compound & symmetry & functional & volume [Å3/atom] & experiment \\
\hline
In3Al2As4Sb & Imm2 & r2SCAN+D3(BJ) & 27.0 & - \\
InAlPSb & P3m1 & r2SCAN & 27.5 & - \\
Mg2Ag2In & P4/mbm & PBEsol & 19.4 & - \\
Ba2Zn6In & P-3m1 & SevenNet-l3i5 (machine-learned potential) & 24.1 & - \\
CaS2O6 & R3 & LDA & 15.5 & - \\
ScAg2Zn & Cmcm & r2SCAN & 17.7 & - \\
Ta5WCo4 & P4/mmm & EAM (force field) & 14.8 & - \\
La2AsBr2 & P-3m1 & rev-vdW-DF2 & 32.2 & - \\
Ba4HfZrO8 & Cmmm & SevenNet-l3i5 (machine-learned potential) & 17.3 & - \\
CaAg2GeF8 & Cmmm & PET-MAD-S 1.6 (machine-learned potential) & 15.6 & - \\
LaY6LuSi8 & Cm & r2SCAN & 22.2 & - \\
Ta4MnSi & P4/mcc & r2SCAN & 16.1 & - \\
TiNbMo4Ru2 & R-3m & r2SCAN & 15.3 & - \\
Mg4La2PtCu & Amm2 & PET-OMAD-S (machine-learned potential) & 22.8 & - \\
HfPd2Au & P4/mmm & MACE-MPA-0 (machine-learned potential) & 17.3 & - \\
Mg2Ga & R32 & r2SCAN & 20.1 & Mg2Ga (P-62c): volume 20.15 Å³/atom (diffraction) \\
gallium diiodide (GaI2) & C2 & r2SCAN & 43.4 & GaI2 (R3c): volume 39.97 Å³/atom (diffraction) \\
SrZn2P2 & I4/mmm & PBEsol & 19.3 & - \\
La2Ru2Ir2AsP3 & C2 & r2SCAN & 18.4 & - \\
Zn2GaNO2 & Cmc21 & SevenNet-l3i5 (machine-learned potential) & 12.2 & - \\
NaAg3Te4O14 & C2/m & PBEsol & 12.8 & - \\
BeCdHgS3 & P3m1 & MACE-MPA-0 (machine-learned potential) & 22.3 & - \\
GaAl3N3Sb & P3m1 & rVV10 & 15.0 & - \\
La3RhPt2In3 & P-62m & MACE-MPA-0 (machine-learned potential) & 24.1 & - \\